DFT results

Ni2VGa in Fm-3m by LDA => spin moment of Ni 0.00 μB, spin moment of V 0.00 μB
monoclinic Ga4 Se7 Sn1 in Pc, monoclinic, after r2SCAN+rVV10 structural relaxation by HSE06 with spin-orbit coupling => computed band gap 2.58 eV [observed: band gap = 2.55 eV (monoclinic, single crystal)]
chalcopyrite ZnGeP2 in I-42d by MS2 => lattice constant a 5.433 Å, lattice constant c 10.696 Å [observed: a = 5.465, c = 10.771 Å (chalcopyrite)]
GdScO3 in Pnma by r2SCAN => formation energy -3.80 eV/atom
orthorhombic Cl2 Cr1 in Pnnm, orthorhombic by optB86b-vdW => spin moment of Cr 3.30 μB [observed: ordered moment = 3.86 μB (distorted rutile, for Cr)]
vacancy-ordered double perovskite Cs2SnBr6 by r2SCAN => lattice constant a 10.987 Å [observed: a = 10.79 Å (J1_1 (K2PtCl6 type), diffraction)]
monoclinic Co1 Li3 Mn1 Ni1 O6 in C2, monoclinic by B3LYP (remark: the highest of several in any direction) => LO phonon at Γ 688 cm⁻¹
B20 OsSi, geometry optimized with r2SCAN by r²SCAN with independent particles and HSE06's gap, where absorption reaches 1 per μm (remark: by direct transitions alone, 0.05 eV above the indirect gap) => computed optical gap 1.19 eV [observed: band gap = 0.34 eV (cubic)]
orthorhombic Nb2 Ni1 O6 in Pbcn, orthorhombic by PBEsol => volume 10.9 Å³/atom [observed: volume = 11.09 Å³/atom (diffraction)]
cubic CdIn2S4 by r²SCAN0 => computed band gap 3.35 eV [observed: band gap = 2.3 eV (thiospinel, powder, UV-vis/NIR diffuse reflectance)]
monoclinic B5 Ba1 K1 O9 in P21/c, monoclinic, geometry optimized with r2SCAN by G₀W₀@HSE06 => computed least direct gap 8.71 eV
hexagonal close-packed Y by PBE0 => spin moment of Y 0.40 μB
CdSiP2 in I-42d by PBE0 (remark: without LO-TO splitting) => highest zone-center phonon 492 cm-1
α-Cr2O3 by PBE0 => volume 9.6 Å³/atom [observed: volume = 9.62 Å³/atom (diffraction)]
berthierite (FeSb2S4) in Pnma, orthorhombic by r²SCAN+D3 (remark: D3 may have made this false) => volume 21.5 Å³/atom [observed: volume = 21.65 Å³/atom (diffraction)]
paraelectric SbSI, after r2SCAN+rVV10 structural relaxation by r2SCAN => electronic permittivity 9.06 [observed: SbSI (phase not stated): electronic permittivity = 10 (along c, 295 K)]
hexagonal VSi2 by vdW-DF3-opt2 => formation energy -0.47 eV/atom [observed: formation enthalpy = -112 kJ/mol (give or take 0.021, by high-temperature calorimetry)]
hexagonal Gd1 Ru2 in P63/mmc, hexagonal by r²SCAN+rVV10 => formation energy -0.25 eV/atom [observed: formation enthalpy = -65.1 kJ/mol (powder, direct synthesis calorimetry)]
hexagonal Mn5Si3 in P63/mcm, hexagonal by r²SCAN+D3 => lattice constant a 6.926 Å, lattice constant c 4.795 Å [observed: a = 6.912, c = 4.81 Å (hexagonal)]
monoclinic Mo1 O7 Te1 Zn2 in P21, monoclinic, geometry optimized with r2SCAN by HSE06 with spin-orbit coupling => computed band gap 4.79 eV
α-CsCl in Pm-3m, cubic by r²SCAN+D3 => volume 34.6 Å³/atom [observed: volume = 34.84 Å³/atom (diffraction)]
trigonal Na2 O3 S1 in P-3, trigonal by rev-vdW-DF2 => formation energy -1.77 eV/atom [observed: formation enthalpy = -1100.8 kJ/mol, or -1.9015 eV/atom (298 K)]
alpha-Li2IrO3 by AM05 => isotropic shear modulus 59.8 GPa, isotropic Young's modulus 154 GPa, isotropic Poisson's ratio 0.292, elastic constant C11 234 GPa, elastic constant C12 92.3 GPa, elastic constant C13 75.8 GPa
Ruddlesden-Popper Ba3Zr2S7 in P42/mnm, tetragonal by revPBE+D3 => volume 26.1 Å³/atom [observed: volume = 26.32 Å³/atom (153 K, diffraction)]